Formula & Symmetry & System & experiment & Method & Remark & Result \\
\hline
TaIrSi & No. 62 & Ga(Si), dopant: Ga, 12.5% & - & r²SCAN & - & lattice parameter along the a axis 6.409 Å; b lattice parameter 3.802 Å; lattice constant c 7.298 Å; avg. dopant–NN distance (9 neighbors) 2.617 Å; relative change in volume per atom 0.667 % \\
MgZnSn2O6 & No. 146 & - & - & PBE & - & average electron effective mass 0.23 m_e \\
Au5CuSn6 (10-10) & No. 164 & film thickness 3.8 Å & - & optB88-vdW & - & work function 4.4 eV \\
Sn3S2Se4 & No. 8 & nanosheet, number of layers: 2 & - & PBE+D3(BJ) & doubtful & conduction band minimum below the vacuum level 5.1 eV \\
W6Mo (110) & No. 12 & film thickness 8.6 Å & - & PET-OMat-S (machine-learned potential) & - & specific surface energy 3.4 J m⁻² \\
Ta3NbS8 & No. 12 & P(S) (site 3 of 4), dopant: P, 12.5% & - & PBE+D3(BJ) & - & electronic DOS in a window of about ±0.4 eV centered on the Fermi energy 0.430 states/eV per atom \\
RuNiGe2 (001) & No. 4 & film thickness 9.5 Å & - & PBE & - & calculated energy gap 0.0 eV \\
BiSbS3 & P21/m & sheet, 1 layer & - & HSE06@PBE & - & calculated E_g (direct) 1.796 eV \\
TiGe2O6 (001) & No. 5 & film thickness 5.8 Å & - & PBEsol & - & average distance from each atom to its closest neighbor 1.744 Å; film thickness measured between the outermost atomic centers 2.923 Å; shortest interatomic distance 1.716 Å \\
In3P2Sb & No. 156 & - & - & PET-MAD-S 1.6 (machine-learned potential) & - & arithmetic mean of the Voigt and Reuss shear moduli 25.60 GPa; Young's modulus E in the Hill approximation 66.57 GPa; elastic constant C11 92.38 GPa; elastic constant C12 37.79 GPa; elastic constant C13 33.45 GPa; elastic constant C33 106.8 GPa \\
Rb3As5O9 & P31m & neutral O vacancy (2-fold site), 34-atom cell & - & HSE06@PBE & - & calculated gap between the highest occupied and lowest unoccupied levels 2.038 eV \\
GdBi2O4I & No. 123 & Cd(Gd), 1-in-4 replacement & - & PBEsol & - & lattice parameter along the a axis 3.910 Å; lattice constant c 9.542 Å; avg. dopant–NN distance (8 neighbors) 2.426 Å; relative change in volume per atom -0.006 % \\
beta-Ga2O3 & - & - & - & PBE & - & Ga–neighbour distance averaged over the 4 closest atoms 1.928 Å \\
WMoS3Se & No. 8 & nanosheet, 1-layer & - & PBE & - & average electron effective mass 0.40 m_e \\
TaNbO5 & No. 10 & N(O) (site 6 of 6), dopant: N, 10% & - & LDA & doubtful & total spin magnetic moment of the cell 0.143 μB; highest spin magnetic moment among all atomic sites 0.039 μB \\
Ti2HgSn (110) & No. 47 & film thickness 4.8 Å & - & revPBE & doubtful: it includes the strain energy of another functional's geometry & specific surface energy 0.8 J m⁻² \\
Hf2SSe3 & No. 156 & neutral S(i), (0001) biaxial strain ε = -2%, 24-atom cell, relative to the pure elements & - & PBE+D3(BJ) & doubtful & ΔE_f 1.4 eV \\
TiO2-II & Pbcn & (010) surface, 8.2 Å film & TiO2 (Pbcn): band gap = 3.18 eV (powder, nanostructure, valence-loss EELS and UV-VIS diffuse reflectance) & PBE & - & calculated energy gap 2.6 eV \\
SnCSi & P3m1 & In substituting for Sn (4-fold site), 1 in 8 & - & PBEsol & - & substitution energy E_sub 0.2 eV \\
hexagonal diamond Sn & P63/mmc & - & Sn (I41/amd): volume = 27.05 Å³/atom (diffraction) & PBE & - & V/N 37 Å3/atom \\
ScPO4 & No. 82 & - & ScPO4 (I41/amd): volume = 10.50 Å³/atom (diffraction) & PBE & - & V/N 22 Å3/atom \\
HfZr2TiN2 (010) & No. 38 & film thickness 15.4 Å & - & PBE & - & calculated energy gap 0.0 eV \\
rhombohedral CrBr3 & - & nanosheet, 1-layer & - & r²SCAN & - & ionization energy 7.0 eV \\
C11b Ti2Pd (100) & - & film thickness 4.6 Å & - & PET-OMat-S (machine-learned potential) & - & specific surface energy 2.0 J m⁻² \\